Simulation summary

crystal	space group	case	experimental value	functional	remark	result
trigonal C5Ge2Si5	P3m1	at a pressure of 1 GPa	-	r2SCAN+rVV10	-	lattice constant a 2.962 Å; lattice constant c 19.46 Å; density 3.883 g/cm³; mean distance to the nearest neighbour 1.907 Å; shortest distance from C to its first shell of neighbours 1.782 Å; longest distance from C to its first shell of neighbours 2.061 Å
VNiGeSi	Pmn21	-	-	PBEsol	-	density of states within about 0.2 eV of the Fermi level 0.490 states/eV per atom; spin polarisation near the Fermi level -13.21 %; largest spin moment on one atom 0.740 μB
monoclinic MoTi	C2/m	-	-	LAK	doubtful: it includes the strain energy of another functional's geometry	formation energy 0.12 eV per atom
monoclinic ordered Hf0.25Ti0.75O2	C2/m	-	-	PBE	-	hole mass (harmonic mean over directions) 2.434 m_e
monoclinic nickel tungstate	-	uniaxial strain ε = -0.75% along [001]	NiWO4 (monoclinic wolframite, P2/c): a = 4.599, b = 5.664 Å (300 K, powder XRD, on the paper's own axes)	PBEsol	-	lattice constant a 4.542 Å; lattice constant b 5.639 Å; lattice constant c 4.856 Å; density 8.184 g/cm³; mean distance to the nearest neighbour 1.875 Å; shortest distance from W to its first shell of neighbours 1.811 Å
monoclinic ordered Bi2S1.5Te1.5	P2/m	-	-	MACE-MPA-0+D3(BJ) (machine-learned potential)	-	volume 30.0 Å³ per atom
AlN2P	-	ultrathin sheet, in-plane εxx = εyy = +1.6%	-	PBE	-	electron affinity 4.51 eV
orthorhombic AlIn3N6Sc2	Fmmm	Fmmm chemical order, 67% hetero-pairs	-	PET-MAD-S 1.6 (machine-learned potential)	-	shear modulus (Hill average) 129.0 GPa; Young's modulus (Hill average) 319.5 GPa; highest zone-centre vibration of the computed cell 648.6 cm⁻¹; energy relative to the Pmmm order 0.764 meV/atom; Poisson's ratio (Hill average) 0.238; longitudinal speed of sound in a polycrystal 7.566 km/s
orthorhombic Cd5Ga3	Pmmm	biaxial ε∥ = +2%, (010) plane	-	PBEsol	doubtful	density of states within about 0.2 eV of the Fermi level 0.339 states/eV per atom; energy relative to the unstrained cell 3.946 meV/atom
orthorhombic NiSi4Ti	Amm2	-	-	MACE-MPA-0 (machine-learned potential)	without LO-TO splitting	highest zone-center phonon frequency 345 cm⁻¹
tetragonal BInSb2	P-4m2	-	-	LDA	-	lowest optical phonon at the zone centre (negative if imaginary) 48.84 cm⁻¹
trigonal C5Si4Ta	P3m1	-	-	GFN1-xTB (tight binding)	-	density of states within about 0.2 eV of the Fermi level 0.287 states/eV per atom
RbVCl3	P63/mmc	+2.25% biaxial strain in the (0001) plane	-	PBE	-	strain normal to the (0001) plane -0.529 %
isoferroplatinum (FePt3)	-	-	ordered moment = 3.3 μB (for Fe, neutron diffraction)	SCAN	not the ground state	density of states within about 0.2 eV of the Fermi level 0.808 states/eV per atom; mean Fermi velocity 4.039 10⁵ m/s; spin polarisation near the Fermi level -14.45 %; largest spin moment on one atom 3.591 μB
monoclinic BaS2Sn	P2_1/c	-	-	r2SCAN+D3(BJ)-ATM	-	formation energy -1.58 eV per atom
GaBSb2	P3m1	-	-	PET-OMat-S (machine-learned potential)	without LO-TO splitting	highest zone-center phonon frequency 505 cm⁻¹